Q: What does PBE+U give for Cr3V4NaO12 (P1)?
A: The magnetic moment is 0.8 μ_B/atom.

Task: estimate the LDA result for HgRh2Cd4Si (R3m).
Answer: ΔH_f 0.0 eV per atom

Task: estimate the PBE result for NiPtFeMn (Pmmm) (+2.4% strain along the [100] axis, no transverse cell relaxation).
Answer: magnetic moment 1.8 μ_B/atom

Q: What does revPBE give for PtMg2Li (Fm-3m)?
A: The volume per atom is 17 Å^3/atom.

Q: What does PBE give for rock-salt ZrAs ((001) in-plane biaxial strain of +1%) (remark: doubtful)?
A: The strain energy is 3.294 meV atom⁻¹.

Q: What does PBEsol give for Na2HCl (R-3m) ((0001) in-plane biaxial strain of +2%)?
A: The volume per atom is 19 Å^3/atom.

Task: estimate the PBEsol result for Al3Cr (Pm-3m) (in the unit cell of CrIr3) (remark: without LO-TO splitting).
Answer: highest optical phonon frequency at Γ 409 cm-1

Task: estimate the MACE-MPA-0 (machine-learned potential) result for Co3ZrB2 (P6/mmm).
Answer: volume per atom 10 Å^3/atom
Experiment gives it a volume of 10.39 Å³/atom (diffraction).

Task: estimate the MACE-MPA-0+D3(BJ) (machine-learned potential) result for Cs3AgO (P63/mmc) (remark: without LO-TO splitting).
Answer: highest optical phonon frequency at Γ 289 cm-1

Q: What does PBE give for Co3FeNd2Si4 (P-4m2)?
A: The volume per atom is 16 Å^3/atom.

Task: estimate the r²SCAN result for TiSnHf2O8 (I-42m).
Answer: hole conductivity effective mass (directional harmonic mean) 1.950 m_e

Task: estimate the LDA result for PbFCl-type YOCl.
Answer: theoretical smallest direct gap 4.703 eV

Task: estimate the PET-OMat-S (machine-learned potential) result for Ni2VSi (Pmm2).
Answer: wavenumber of the lowest-lying optical phonon at the Brillouin zone centre (negative if imaginary) 136.0 cm-1

Task: estimate the GFN1-xTB (tight binding) result for ordered Ge0.125Si0.875C (Pm).
Answer: effective mass of electrons 0.55 m_e

Q: What does PBE give for Zn3CdMgO5 (R3m) ((10-10) in-plane biaxial strain of +3%)?
A: The strain energy is 12.06 meV atom⁻¹ and the mean in-plane stress σ_∥ (positive = tensile) is 4.974 GPa.

Task: estimate the PET-OMat-S (machine-learned potential) result for CoSi2 (Cmce).
Answer: volume per atom 13 Å^3/atom
Measurements on CoSi2 (Fm-3m) find a volume of 12.87 Å³/atom (diffraction).

Q: What does PBE give for yavapaiite-type SnBaP2O8 (uniaxially strained by -3% along [010])?
A: The mean clamped-ion dielectric constant is 2.913 and the polarization-averaged long-wavelength refractive index is 1.707.

Task: estimate the PBEsol result for Ni4FeLa (P-6m2).
Answer: lattice parameter a 4.968 Å, c-axis lattice parameter 3.920 Å, crystallographic density D_x 8.511 g/cm³, average distance from each atom to its closest neighbor 2.501 Å, shortest Ni–neighbor distance in the first coordination shell 2.427 Å and longest Ni–neighbour distance in the first coordination sphere 2.490 Å

Q: What does PBEsol give for ordered Ga0.5Al0.5As (Cm) ((001) in-plane biaxial strain of +1%)?
A: The theoretical VBM–CBM gap is 0.7 eV.

Task: estimate the PBEsol result for AlFeSc2O6 (R3).
Answer: volume per atom 10 Å^3/atom

Q: What does GFN1-xTB (tight binding) give for NiSi2 (Fm-3m)?
A: The elastic modulus C11 is 97.56 GPa, the elastic modulus C12 is 97.29 GPa and the elastic modulus C44 is 19.55 GPa.

Q: What does LDA give for MoZrC2 (P4/mmm) ((001) in-plane biaxial strain of +0.75%)?
A: The theoretical VBM–CBM gap is 0.0 eV.

Q: What does PW91 give for Mn2Cu2AsSb (P4mm) (remark: not the ground state)?
A: The magnetic moment is 1.2 μ_B/atom.

Task: estimate the LDA result for Nb2CN (R-3m) ((0001) in-plane biaxial strain of +1.2%).
Answer: lattice parameter a 3.147 Å, c-axis lattice parameter 30.07 Å, crystallographic density D_x 8.187 g/cm³, average distance from each atom to its closest neighbor 2.197 Å, shortest Nb–neighbor distance in the first coordination shell 2.189 Å and longest Nb–neighbour distance in the first coordination sphere 2.222 Å

Task: estimate the r²SCAN result for Al4In3P3As4 (R3m) (uniaxially strained by +1.6% along [0001]).
Answer: volume per atom 24 Å^3/atom

Q: What does PBEsol give for CdMg3SeTe3 (Pmm2)?
A: The volume per atom is 32 Å^3/atom.

Q: What does rev-vdW-DF2 give for GaAuCl4 (C2/m)?
A: The volume per atom is 24 Å^3/atom.

Q: What does PET-OMAD-S (machine-learned potential) give for VHfSiGe (Cm)?
A: The Hill shear modulus is 43.02 GPa, the isotropic Young's modulus in the Voigt–Reuss–Hill (VRH) scheme is 116.6 GPa, the highest zone-center phonon frequency of the computed cell is 402.2 cm-1, the isotropic Poisson ratio (VRH) is 0.356, the longitudinal wave speed c_L in a polycrystal is 4.667 km/s and the v_t (polycrystal) is 2.209 km/s.

Q: What does rev-vdW-DF2 give for Cu2SeI2 (Pmmm)?
A: The volume per atom is 31 Å^3/atom.

Task: estimate the PBEsol result for IrScKO4 (I4mm).
Answer: theoretical VBM–CBM gap 0.0 eV

Task: estimate the PBEsol result for ordered Al1.5Ga0.5O3 (R-3) ((0001) in-plane biaxial strain of +1%).
Answer: theoretical VBM–CBM gap 4.6 eV
As measured, Al1.5Ga0.5O3 (alloy, R-3c) has a band gap of 7.88 eV (film, XPS energy-loss onset).

Task: estimate the mBJ result for ZnMg2O3 (P-6m2) ((0001) in-plane biaxial strain of +1%).
Answer: hole conductivity effective mass (directional harmonic mean) 2.748 m_e